Compound	Symmetry	measured	Theory	Calculated band gap [eV]
HfGe2N4	P-3m1	-	r2SCAN	1.72
LuMoO3	P-1	-	r2SCAN	0.80
NiSiO4	P-1	-	r2SCAN+U	1.86
PdSiS3	Pbam	-	HSE06 with spin-orbit coupling	2.38
BiAlO3	Pnma	-	HSE06	3.47
Be2ZnP2 (beryllium zinc phosphide)	P-4m2	-	r2SCAN	0.00
K2AgSb	Cmcm	-	r2SCAN	1.43
CaCuBi	P63/mmc	-	r2SCAN	0.00
Ag2InAlTe4 (silver indium aluminum telluride)	I-4	-	HSE06	1.52
LaNbO4 (lanthanum niobium oxide)	P21/c	LaNbO4 (C2/c): optical gap 4.35 eV (from a fit that allows for excitons, at an unstated temperature, by diffuse reflectance, on a powder)	r2SCANh	4.63
YNi2	Fd-3m	-	r2SCAN	0.00
HfMnZn2 intermetallic	R-3m	-	r2SCAN	0.00